Simulation summary

* Ti₅Te₄ (I4/m, tetragonal), S-for-Te substitution (S_Te), 1 of 12 replaced: BEEF-vdW density of states N(E) averaged over approximately EF ± 0.4 eV 0.905 states/eV per atom
* SnSi₈C (Cm, monoclinic): BLYP (remark: doubtful: it includes the strain energy of another functional's geometry) formation energy 0.23 eV/atom
* Ta₅Ru₆Cu (Immm, orthorhombic), neutral H interstitial defect (Hᵢ), calculated in a cell of 24 atoms: PBEsol density of states N(E) averaged over approximately EF ± 0.4 eV 0.574 states/eV per atom
* Y₂SiS (I4₁/amd, tetragonal): SevenNet-0 (machine-learned potential) volume 23.2 Å^3/atom
* Hf3S3Se2Te (Cm), sheet, 2 layers: rev-vdW-DF2 density of states N(E) averaged over approximately EF ± 0.2 eV 0.134 states/eV per atom
* Co2NiAg (P4/mmm): PBEsol density of states N(E) averaged over approximately EF ± 0.4 eV 1.320 states/eV per atom, near-EF spin polarization -76.71 %, largest atomic spin magnetic moment 1.756 μ_B
* Al₂BAs₃, slab cut parallel to the (010) plane, approximately 11 Å thick, indexed in the ordered unit cell, with P on the outermost As sites: PBEsol IP 4.69 eV
* SrZnF₅ (C2/c, monoclinic), K-for-Sr substitution (K_Sr), 1 of 4 replaced: PET-OMat-S (machine-learned potential) substitution energy 6.42 eV
* PdCrO₄ (I4₁md, tetragonal): HISS net spin moment 0.33 μB/atom
* La₂Au₄Ga₃Si (C222, orthorhombic), Cd-for-Au substitution (Cd_Au) (site 1 of 3), 1 of 12 replaced: HISS density of states N(E) averaged over approximately EF ± 0.4 eV 0.363 states/eV per atom
* WVS₄ (P3̄m1, trigonal), Sc-for-vanadium substitution (Sc_V), 1 of 6 replaced: PBEsol (remark: doubtful: it includes the strain energy of another functional's geometry) substitution energy -0.11 eV
* Al3PAsSb (P1), Ti substituting for Al (site 6 of 6), 1 in 24: HSE06+SOC calculated largest spacing between adjacent energy levels near the Fermi level 1.200 eV, calculated HOMO-LUMO energy gap ΔEHL 1.200 eV, net μ_spin per cell 1.002 μ_B, largest atomic spin magnetic moment 0.901 μ_B, maximum absolute local orbital moment 0.023 μ_B
* Cu₂AlTeSe₂ (Cmc2₁, orthorhombic), (1 0 0) face, 11.8 Å thick film: WC (remark: doubtful: it includes the strain energy of another functional's geometry) specific surface energy 0.39 J m⁻²
* MgAuBiTe3 (P21/m), (110) surface, 7.8 Å film: HSE06 electron affinity (EA) 3.80 eV
* ZrNb2WS8 (Pmm2): GFN1-xTB (tight binding) (remark: doubtful: it relaxed to a cell whose proportions differ from the given one's by over 8%) volume 17.7 Å^3/atom
* Ta₂Te₃, Cl-for-Te substitution (Cl_Te) (site 2 of 3) in a sheet, 1 of 18 replaced: r²SCAN+SOC density of states N(E) averaged over approximately EF ± 0.4 eV 0.380 states/eV per atom
* YAlCO (P63mc), (11-20) surface, 5.1 Å film: N12-SX IP 3.53 eV
* MgCd₂ZnTe₄ (Pm, monoclinic): B3LYP calculated largest spacing between adjacent energy levels near the Fermi level 1.988 eV, calculated HOMO-LUMO energy gap ΔEHL 1.988 eV
* Y₄Ru₃Rh (P4/mmm, tetragonal): HSE06 density of states N(E) averaged over approximately EF ± 0.4 eV 0.464 states/eV per atom
* Ti₂Zn₅Sn (Pbam, orthorhombic), Zr-for-Ti substitution (Zr_Ti), 1 of 8 replaced: r2SCAN unit-cell edge length a 5.661 Å, b-axis lattice constant 11.28 Å, length of lattice vector c 3.953 Å, mean distance between the dopant and its 12 nearest neighbours 2.865 Å, ΔV_atom/V_atom 1.434 %
* Zr₅FePt₂ (Pbam, orthorhombic), (1 0 0) face, 7.2 Å thick film: r2SCAN work function 3.06 eV
* Au₃Sn₂Bi (P2₁/m, monoclinic), (0 1 0) face, 8.4 Å thick film: r²SCAN+SOC work function 4.30 eV
* Ruddlesden–Popper bilayer strontium ruthenate (Ccce, orthorhombic), Sb-for-Ru substitution (Sb_Ru), 1 of 8 replaced: HSE06 net μ_spin per cell 13 μ_B, largest atomic spin magnetic moment 1.278 μ_B
* SrCaAg (I4mm, tetragonal), neutral Sr monovacancy (V_Sr), 27-atom cell, chemical potentials of the pure elements: rMS-RPBEl (remark: doubtful: it includes the strain energy of another functional's geometry) energy of formation 0.89 eV
* Pt2Cu3 (C2/m), neutral C interstitial, 30-atom cell: MS0 density of states N(E) averaged over approximately EF ± 0.4 eV 0.579 states/eV per atom
* Ag₂Cr₂O₇ (silver dichromate) (C2/m, monoclinic), Pb-for-Ag substitution (Pb_Ag), 1 of 6 replaced: HSE06 calculated largest spacing between adjacent energy levels near the Fermi level 0.980 eV, calculated HOMO-LUMO energy gap ΔEHL 0.000 eV, net μ_spin per cell 1 μ_B, largest atomic spin magnetic moment 0.475 μ_B
* TlCdSbBr₆ (P312, trigonal), (112̄0) face, 7.1 Å thick film: HSE06 specific surface energy 0.04 J m⁻²
* Mn₂CoNi₃Au₂N (Fmm2, orthorhombic): HSE06 (remark: doubtful: it includes the strain energy of another functional's geometry) formation energy referenced to the I4/mmm phases of Mn₂Ni₄Au₂N and Mn₂Co₄Au₂N 12.14 meV atom⁻¹
* Hf₂TiCrC₄ (C2/m, monoclinic), (0 1 0) face, 7.8 Å thick film: PBEsol specific surface energy 3.17 J m⁻²
* RuFeRhGa (F-43m), (110) surface, 4.2 Å film: PBEsol average nearest-neighbor distance ⟨dNN⟩ 2.479 Å, separation of the film's two opposite outermost atomic planes 2.483 Å, closest atom–atom distance 2.435 Å
* bixbyite indium oxide, Ag-for-In substitution (Ag_In) (site 1 of 2), 1 of 16 replaced: HSE06 calculated largest spacing between adjacent energy levels near the Fermi level 2.110 eV, calculated HOMO-LUMO energy gap ΔEHL 2.110 eV, net μ_spin per cell 2 μ_B, largest atomic spin magnetic moment 0.734 μ_B; vs measured: undoped In2O3 (cubic bixbyite, Ia-3): band gap 2.7 eV (single crystal, photoemission)
* In₃AlN₄ (Pmn2₁, orthorhombic), neutral N monovacancy (V_N) (site 1 of 4), 32-atom cell, chemical potentials of the pure elements: MACE-MPA-0 (machine-learned potential) energy of formation 0.95 eV